DFT results

Q: What does rMS-RPBEl give for Ba₂P in I4/mmm?
A: The ΔE_f is -0.78 eV atom⁻¹.

Task: estimate the PBEsol result for Na₃Sc₂AlSb₃H₃ in R3 (remark: doubtful: the cell is unstable against strain in DFT).
Answer: elastic stiffness coefficient c11 56.05 GPa, elastic stiffness coefficient c12 61.04 GPa, elastic stiffness coefficient c13 15.92 GPa, elastic stiffness coefficient c33 59.40 GPa and elastic stiffness coefficient c44 9.37 GPa

Q: What does MACE-MPA-0 (machine-learned potential) give for CsZn₄P₂As in P4/mmm?
A: The lowest q = 0 optical phonon frequency ν_opt (minus sign if imaginary) is 42.54 cm^-1.

In the lab, unstrained FeB (Pnma) shows an ordered moment of 1.1 μB (for Fe, 4 K, magnetisation).
Q: What does HSE12s give for FeB in Cmcm (+6.75% shear strain between [100] and [001])?
A: The density of states within about 0.2 eV of the Fermi energy is 0.175 states/eV per atom, the spin polarization P close to the Fermi level is -10.72 % and the highest spin magnetic moment among all atomic sites is 3.309 Bohr magnetons.

Q: What does CAM-B3LYP+SOC give for AgCuCdSiTe₄ in I4̄ (remark: without LO-TO splitting)?
A: The ω_max(Γ) is 366 cm^-1.

Task: estimate the r²SCAN+D4 result for Cd₂Hg₂ZnS₅ in R3m (+1.5% biaxial strain in the (0001) plane).
Answer: volume per atom 24.6 Å3/atom

Q: What does PBEsol give for Mg₅ZnS₂Te₄ in P3m1?
A: The ΔE_f is -0.90 eV atom⁻¹.

Q: What does r²SCAN+D3(BJ) give for BSeCl in Amm2 (-1% uniaxial strain along [010])?
A: The lowest q = 0 optical phonon frequency ν_opt (minus sign if imaginary) is 71.21 cm^-1.

Q: What does BLYP give for NbP₂ (niobium diphosphide) in C2/m (+1% biaxial strain in the (001) plane)?
A: The lowest q = 0 optical phonon frequency ν_opt (minus sign if imaginary) is 165.1 cm^-1.

Task: estimate the HISS result for TiWCoCu in Pmmm (-1% uniaxial strain along [001]).
Answer: density of states within about 0.2 eV of the Fermi energy 0.556 states/eV per atom, mean Fermi velocity ⟨v_F⟩ 4.512 10⁵ m/s, E_strained − E_unstrained 0.463 meV per atom and longitudinal stress in uniaxial tension (+) or compression (−) -0.879 GPa

Task: estimate the PET-MAD-S 1.6+D3(BJ) (machine-learned potential) result for Ba₂Ag₂SeTeCl₂ in P4mm.
Answer: ΔE_f -1.74 eV atom⁻¹

Q: What does r²SCAN+D3(BJ)-ATM give for Sr₂HfPtO₆ in C2/m?
A: The ΔE_f is -2.74 eV atom⁻¹.

Q: What does PBEsol give for Sr₄ZnCdBi₄ in Cm?
A: The Voigt–Reuss–Hill shear modulus is 16.24 GPa, the polycrystalline Young's modulus (Hill) is 41.30 GPa, the maximum zone-centre phonon frequency ω_max of the modelled cell is 149.0 cm^-1, the formation energy referenced to the Cmc21 phases of Sr₂CdBi₂ and Sr₂ZnBi₂ is 2.258 meV per atom, the Voigt-Reuss-Hill Poisson ratio ν_VRH is 0.271 and the polycrystalline longitudinal elastic wave velocity v_l is 2.765 km s⁻¹.

Q: What does r²SCAN give for In₃GaSbAs₃ in Amm2?
A: The ΔE_f is -0.35 eV atom⁻¹.

Q: What does PET-OMAD-S (machine-learned potential) give for Ga₃NPAs in Imm2?
A: The Θ_D (elastic) is 387.8 K.

Q: What does vdW-DF give for rock-salt yttrium nitride in Fm3̄m (+0.5% biaxial strain in the (001) plane)?
A: The lowest q = 0 optical phonon frequency ν_opt (minus sign if imaginary) is 151.5 cm^-1.